- MgTe3 (space group No. 113): PBE lowest q = 0 optical phonon frequency ν_opt (minus sign if imaginary) 31.46 cm^-1
- ReSeO6 (space group No. 191), at a pressure of 1.5 GPa: LDA a-axis length 7.158 angstrom, length of lattice vector c 7.469 angstrom, D_calc 5.429 g/cc, average nearest-neighbor distance 1.854 angstrom, distance from oxygen to the closest atom in its first coordination shell 1.823 angstrom, maximum first-shell O–neighbour separation r_max 1.912 angstrom
- 3C-silicon carbide (space group No. 216), under +3.6% shear between [001] and [110]: Tersoff (force field) E(ε) − E(0) 10.03 meV per atom, shearing stress 8.612 GPa
- Ga4PAs3 (space group I-42m), -4.5% biaxial strain in the (001) plane, other dimensions held: TASK calculated band-gap energy 2.0 eV; vs observed: Ga4PAs3 (alloy, F-43m): band gap = 1.72 eV (film, photoluminescence)
- TiGeSi (space group No. 43), under +3.6% shear between [100] and [001]: LDA average DOS within approximately ±0.2 eV of the Fermi level 0.358 states/eV per atom, E(ε) − E(0) 6.575 meV per atom, shearing stress 4.096 GPa
- ordered Si0.5Ge0.5 (space group No. 194), +2.4% [11-20] uniaxial strain: PET-OMat-S (machine-learned potential) (remark: without LO-TO splitting) top zone-centre optical mode 458 cm^-1; vs observed: Si0.5Ge0.5 (diamond-type random alloy, Fd-3m): highest zone-centre phonon = 490 cm⁻¹ (film, 300 K, Raman scattering)
- HfSnO4 (space group No. 65), biaxially strained by -1.5% in the (001) plane: PBEsol a-axis length 6.672 angstrom, lattice constant b 6.722 angstrom, length of lattice vector c 3.228 angstrom, D_calc 8.285 g/cc, average nearest-neighbor distance 2.049 angstrom, distance from oxygen to the closest atom in its first coordination shell 2.044 angstrom
- NaBaF3 (space group No. 221): PET-MAD-S 1.6 (machine-learned potential) cell volume per atom 15 Å³ per atom
- ordered Si0.125Ge0.875 (space group No. 215), biaxially strained by -2% in the (110) plane: MACE-MPA-0 (machine-learned potential) (remark: without LO-TO splitting) top zone-centre optical mode 365 cm^-1
- KAgSnF6 (space group No. 216): PET-MAD-S 1.6 (machine-learned potential) longitudinal wave speed cL in a polycrystal 3.851 km/s, polycrystalline transverse sound velocity 1.574 km/s, Debye temperature from elastic constants 200.7 K
- BiRuO3 (space group No. 161), at a pressure of 5 GPa: HSE03 calculated band-gap energy 0.0 eV
- LiBiBr4, sheet, +1% biaxial strain in its plane: PET-OMAD-S (machine-learned potential) E(ε) − E(0) 0.646 meV per atom, average in-plane stress (tensile positive) 0.216 N/m